- MoWS2Se2 [P3m1]: PBE+D3(BJ) lattice constant a 3.214 Å, unit-cell parameter c 12.45 Å
- CdNiO₂ [#156]: DFT (LDA) lattice constant a 3.254 Å, unit-cell parameter c 5.522 Å, ρ 6.659 g/cm^3, mean nearest-neighbour distance 1.950 Å, shortest interatomic distance 1.866 Å
- Co₄GeSi₃ [#146], Mn substitutional on Co (MnCo) (next to 6 Co, 1 Ge and 6 Si), site fraction 1/16: DFT-PBE lattice constant a 6.346 Å, unit-cell parameter c 7.835 Å, average nearest-neighbor distance at the 13-coordinate dopant site 2.578 Å, atomic volume change ΔΩ/Ω0 0.546 %
- 1T'-MoTe₂: r²SCAN+D3(BJ) lattice constant a 6.328 Å, unit-cell edge length b 3.501 Å, unit-cell parameter c 13.91 Å, ρ 7.580 g/cm^3, mean nearest-neighbour distance 2.733 Å, β angle of the conventional unit cell 92.95 degrees; vs measured: a = 6.339, b = 3.466, c = 13.844 Å (1T' monoclinic, X-ray diffraction, on the paper's own axes), density = 7.67 g/cm³ (β, monoclinic)
- Pb₂CdI₆ [#156], Ag substitutional on Pb (AgPb) (site 1 of 2), site fraction 1/8: rev-vdW-DF2 lattice constant a 4.412 Å, unit-cell parameter c 20.98 Å, average nearest-neighbor distance at the 6-coordinate dopant site 3.014 Å, atomic volume change ΔΩ/Ω0 -1.768 %
- CaZrPt₆ [#123]: DFT-PBE lattice constant a 4.075 Å, unit-cell parameter c 8.130 Å
- wurtzite BAs [P63mc]: DFT-PBEsol lattice constant a 3.354 Å, unit-cell parameter c 5.553 Å, ρ 5.261 g/cm^3, mean nearest-neighbour distance 2.059 Å, mean bond length at the As site for 4-fold coordination 2.064 Å; vs measured: BAs (F-43m): density = 5.22 g/cm³
- CuAl₄ [#71]: DFT-PBEsol lattice constant a 2.767 Å, unit-cell edge length b 3.874 Å, unit-cell parameter c 14.04 Å, ρ 3.783 g/cm^3, mean nearest-neighbour distance 2.712 Å, shortest interatomic distance 2.650 Å
- Co3Ni4Cu [P3m1], Pd substituting for Ni (site 4 of 4), 25% Pd: DFT-PBEsol lattice constant a 2.517 Å, unit-cell parameter c 16.27 Å, average nearest-neighbor distance at the 12-coordinate dopant site 2.577 Å, atomic volume change ΔΩ/Ω0 6.241 %
- Ga₂ScN₃ [#186]: DFT-PBE lattice constant a 3.316 Å, unit-cell parameter c 16.02 Å
- Hg₃S₂Se [#5], Bi substitutional on S (BiS), site fraction 1/8: PBE+D3(BJ) lattice constant a 7.447 Å, average nearest-neighbor distance at the 2-coordinate dopant site 2.758 Å
- Ta₅Si₃ [#69]: DFT (LDA) lattice constant a 9.161 Å, unit-cell edge length b 9.161 Å, unit-cell parameter c 11.76 Å
- NbWMo [#156], Zr substitutional on Nb (ZrNb), site fraction 1/9: DFT (r2SCAN) lattice constant a 4.530 Å, unit-cell parameter c 2.784 Å, average nearest-neighbor distance at the 8-coordinate dopant site 2.813 Å, atomic volume change ΔΩ/Ω0 0.620 %
- A15 Ti3Ir [Pm-3n], Pt substituting for Ir, 1 in 8: DFT-PBE lattice constant a 5.020 Å, average nearest-neighbor distance at the 12-coordinate dopant site 2.823 Å, atomic volume change ΔΩ/Ω0 0.224 %
- TaNS [#129]: DFT-PBEsol lattice constant a 3.533 Å, unit-cell parameter c 6.042 Å, ρ 9.998 g/cm^3, mean nearest-neighbour distance 2.263 Å, mean bond length at the S site for 13-fold coordination 2.831 Å
- TaMoS₄ [#187]: PBE+D3(BJ) lattice constant a 3.228 Å, unit-cell parameter c 11.99 Å